DFT results

We ran GGA-PBEsol on rhombohedral perovskite lanthanum orthochromite (remark: not the ground state) and found that its V/N is 11 Å3/atom. In experiments on LaCrO3 (R-3c), the volume is 11.79 Å³/atom (diffraction).

We ran GW (G₀W₀@r2SCAN) on SrPbSb₂O₄Cl₂ (Amm2) and found that its calculated Eg is 4.0 eV.